Simulation summary

compound & symmetry & case & lab value & functional & remark & result \\
\hline
Fe4Co & Fmmm & - & - & DFT-LDA & - & density of states within about 0.2 eV of the Fermi level 1.101 states/eV per atom; spin polarisation near the Fermi level 3.04 %; largest spin moment on one atom 2.338 μB \\
rock-salt AgBr & Fm-3m & - & highest zone-centre phonon 79 cm⁻¹ (290 K, far-infrared reflection) & DFT (PBEsol) & without LO-TO splitting & top optical phonon 87 cm⁻¹ \\
ZnGeN$_{2}$ (zinc germanium nitride) & P3m1, #156 & +1.6% biaxial strain in the (10-10) plane & unstrained ZnGeN2 (Pna21): volume 11.40 Å³/atom (diffraction) & PET-OMAD-S+D3(BJ) (machine-learned potential) & - & volume 11.5 Å³ per atom \\
GeHfN$_{2}$ & R$\bar{3}$m, #166 & - & - & rVV10 & - & mean electron mass 0.64 electron masses \\
Ag2ZnIn2S5 & P3m1 & - & - & PBE+D3(BJ) & - & volume 24.3 Å³ per atom \\
FePt2Ni & P4/mmm & -2.4% uniaxial strain along [001] & - & DFT (PBE) & - & net moment 1.06 μB per atom \\
HgCr$_{2}$S$_{4}$ (mercury chromium sulfide) & Fd$\bar{3}$m, #227 & -3% uniaxial strain along [110], other dimensions held & unstrained HgCr2S4 (Fd-3m): ordered moment 2.71 μB (for Cr, 4.2 K) & DFT (PBEsol) & - & density of states within about 0.4 eV of the Fermi level 0.237 states/eV per atom; spin polarisation near the Fermi level 83.57 %; largest spin moment on one atom 2.842 μB; energy relative to the unstrained cell 8.003 meV/atom; uniaxial stress, positive in tension -4.308 GPa \\
TiWO$_{5}$ & Pm, #6 & - & - & DFT (PBEsol) & doubtful: it relaxed to a cell whose proportions differ from the given one's by over 8% & computed band gap 0.00 eV \\
CuBiSe$_{2}$ & R3m, #160 & - & CuBiSe2 (phase not stated): formation enthalpy -105.9 kJ/mol (298 K, EMF) & SCAN & doubtful: it includes the strain energy of another functional's geometry & energy of formation -0.06 eV per atom \\
CaAl2 & Fd-3m & on the lattice of CaIr2 & - & PET-OMat-S (machine-learned potential) & - & shear modulus (Hill average) 67.08 GPa; Young's modulus (Hill average) 164.6 GPa; elastic constant C11 185.7 GPa; elastic constant C12 57.73 GPa; elastic constant C44 69.24 GPa; Poisson's ratio (Hill average) 0.227 \\
Ga$_{3}$Al$_{2}$As$_{3}$Bi$_{2}$ & R3m, #160 & - & - & r2SCAN meta-GGA & doubtful: it includes the strain energy of another functional's geometry & energy of formation -0.22 eV per atom \\
Hf$_{3}$SnO$_{8}$ & Amm2, #38 & - & - & PW91 & - & computed band gap 3.05 eV \\
Pb2Si4CGe5 & P3m1 & - & - & r2SCAN+rVV10 & - & lattice constant a 3.455 Å; lattice constant c 25.05 Å; density 5.785 g/cm³; mean distance to the nearest neighbour 2.373 Å; shortest distance from Pb to its first shell of neighbours 2.459 Å; longest distance from Pb to its first shell of neighbours 3.455 Å \\
ordered W$_{0.5}$Mo$_{0.5}$ & Ama2, #40 & +1.2% biaxial strain in the (010) plane & - & DFT (PBE) & - & volume 16.3 Å³ per atom \\
PdAg$_{3}$ & Pnnm, #58 & - & - & vdW-DF-cx & doubtful: it includes the strain energy of another functional's geometry & energy of formation -0.02 eV per atom \\
ordered W$_{0.75}$Mo$_{0.25}$O$_{3}$ & P4/mmm, #123 & +2.4% biaxial strain in the (110) plane & - & HSE06@PBE & - & computed smallest direct gap 1.845 eV \\
Sr$_{2}$MnSnO$_{6}$ & I4/m, #87 & - & - & DFT (PBEsol) & - & volume 12.0 Å³ per atom \\
B2 MgAg & - & at 16 GPa & MgAg (Pm-3m) at ambient pressure: volume 16.85 Å³/atom (diffraction) & DFT (PBE) & - & volume 15.7 Å³ per atom \\
ZnO (zinc oxide) & P6$_{3}$/mmc, #194 & - & - & DFT-LDA & - & energy relative to the zinc blende structure 279.8 meV/atom \\
WC (tungsten carbide) & R3m, #160 & -3.6% biaxial strain in the (0001) plane, other dimensions held & - & r2SCAN meta-GGA & - & density of states within about 0.2 eV of the Fermi level 0.345 states/eV per atom; mean Fermi velocity 5.019 10⁵ m/s \\
manganese aluminum boride MAB phase & - & - & ordered moment 0.71 μB (for Mn, 1.6 K, neutron powder diffraction) & DFT (PBE) & - & density of states within about 0.2 eV of the Fermi level 0.501 states/eV per atom; spin polarisation near the Fermi level 31.46 %; largest spin moment on one atom 0.392 μB \\
rock-salt rubidium bromide & - & - & band gap 7.2 eV (NaCl structure) & GW (G0W0 from PBE) & - & computed smallest direct gap 6.692 eV \\
Ba$_{2}$ZrTiO$_{6}$ & P4/mmm, #123 & -2.4% biaxial strain in the (100) plane & unstrained Ba2ZrTiO6 (alloy, Pm-3m): band gap 3.3 eV (diffuse reflectance) & DFT (PBEsol) & - & computed band gap 2.22 eV \\
PbBi & P4/mmm, #123 & -3% biaxial strain in the (110) plane & - & DFT (PBEsol) & - & computed band gap 0.00 eV \\
Mg$_{2}$ZnO$_{3}$ & P$\bar{3}$m1, #164 & +3% biaxial strain in the (0001) plane & - & DFT-LDA & - & mean electron mass 0.31 electron masses \\
ordered Mg$_{0.5}$Zn$_{0.5}$O & P3m1, #156 & -2.4% uniaxial strain along [11-20] & Mg0.5Zn0.5O (alloy): band gap 4.5 eV (film, metastable solid solution) & GW (G0W0 from PBE) & - & computed band gap 3.22 eV \\
LuTaO4 & P-4m2 & - & - & DFT (PBE) & doubtful & mean electron mass 0.68 electron masses \\
wurtzite aluminum antimonide & - & -1.5% biaxial strain in the (0001) plane & unstrained AlSb (zincblende, F-43m): static permittivity 11 & DFT (PBEsol) & doubtful & static permittivity 12.8 \\
stannite CuZn2InS4 & I-42m & - & - & DFT (PBEsol) & - & volume 20.0 Å³ per atom \\
FeOCl (iron oxychloride) & - & two-dimensional crystal & - & WC & not the ground state & net moment 1.44 μB per atom \\
SbNbS$_{4}$ & P$\bar{6}$m2, #187 & - & - & optB88-vdW & - & density of states within about 0.2 eV of the Fermi level 0.654 states/eV per atom \\
Cr2SeO4F2 & C2/c & - & - & PBE+U & - & net moment 0.00 μB per atom \\